Simulation summary

Formula; Symmetry; System; Method; Remark; Result; expt.
Ge5SiAsP5; Cm; -; PBE+D3(BJ); -; ΔHf -0.04 eV atom⁻¹; -
ordered GeS0.5Te0.5; R3m; (11-20) facet, 10.0 Å slab; GGA-PBEsol; doubtful; min. internuclear distance 2.269 Å; -
AlGaInN3; Cm; neutral Al vacancy (V_Al) (site 1 of 2), 24-atom supercell; GGA-PBE; -; "total spin magnetic moment of the cell 3 μB; maximum local spin moment 0.605 μB"; -
Sb3GaSe3STe2; Cm; -; HSE06 hybrid DFT; -; computed band gap 0.76 eV; -
CdO (cadmium oxide); F-43m; neutral H interstitial (H_i), in the oxygen-rich limit, using a cell of 32 atoms; MACE-MPA-0 (machine-learned potential); -; ΔEf -0.51 eV; -
TiSi (titanium monosilicide); -; slab model of the (100) surface, around 7 angstroms thick, outermost titanium swapped out for hafnium; optB86b-vdW; -; electronic DOS in a window of about ±0.2 eV centered on the Fermi energy 0.502 states/eV per atom; -
ordered Sc0.5Ga0.25Al0.25N; P3m1; (11-20) facet, 6.6 Å slab; PET-MAD-S 1.6 (machine-learned potential); -; surface energy 1.61 J/m²; -
ordered Cd0.8Hg0.2Te0.2Se0.8; Cm; -; Stillinger-Weber (force field); -; "polycrystalline shear wave velocity 2.018 km s⁻¹; θD from elastic constants 218.1 K"; -
LiGaTe2; R3m; neutral Te vacancy (next to 1 Ga and 3 Li), 28-atom cell; AM05; -; electronic DOS in a window of about ±0.4 eV centered on the Fermi energy 0.055 states/eV per atom; -
MoCo6Si6; P6/mmm; (10-11) facet, 7.3 Å slab; GGA-PBE; -; "nearest-neighbor distance averaged over all atoms 2.322 Å; geometric slab thickness excluding atomic radii 5.925 Å; min. internuclear distance 2.243 Å"; -
ordered Al2Sn0.5Ge0.5SiO7; Cm; -; rigid-ion Morse (force field); -; largest normal-mode wavenumber at the simulation cell's Brillouin-zone center 1069 cm-1; -
Ag2ReCl6; R-3; -; rev-vdW-DF2; -; "a-axis length 6.509 Å; unit cell dimension c 16.75 Å"; a = 6.573, c = 16.731 Å (293 K, diffraction)